With PBE, we obtain for Ni3Sn2Sb2 [C2/m] (+1% uniaxial strain along [001]) an average volume per atom of 18.7 A^3/atom.
With PBEsol, we obtain for MoP [P-6m2] (+2.4% biaxial strain in the (0001) plane) (remark: without LO-TO splitting) a highest-frequency Γ mode without LO–TO splitting of 399 cm^-1. As measured, unstrained MoP (P-6m2) has a highest zone-centre phonon of 409 cm⁻¹ (single crystal, Raman at room temperature).
Calculations on CrB-type CaSi [Cmcm] with SevenNet-0 (machine-learned potential) yield a lowest zone-center optical phonon frequency (negative if imaginary) of 117.2 cm^-1.
Calculations on ordered Sc0.5Ga0.5N [P3m1, trigonal] (+1.5% biaxial strain in the (11-20) plane) with WC yield a calculated direct gap Eg,dir of 2.210 eV.